Simulation summary

crystal & symmetry & system & theory & result & experimental value \\
\hline
In$_{9}$Co$_{2}$K & P6/mmm & at 1 GPa & PET-MAD-S 1.6 (machine-learned potential) & min. optical phonon freq. at Γ (imag. as negative) 17.92 cm^-1 & - \\
BeO & P42/mnm & +2% biaxial strain in the (001) plane & PET-OMat-S (machine-learned potential) & volume per atom 7.6 Å3/atom & unstrained BeO (P42/mnm): volume = 6.97 Å³/atom (diffraction) \\
PtHfSSe$_{3}$ & Pm & - & GW (G0W0 from PBE) & calculated energy gap 0.87 eV & - \\
Li6Hf2O7 & C2/c & -3% biaxial strain in the (001) plane & DFT (PBE) & volume per atom 10.0 Å3/atom & - \\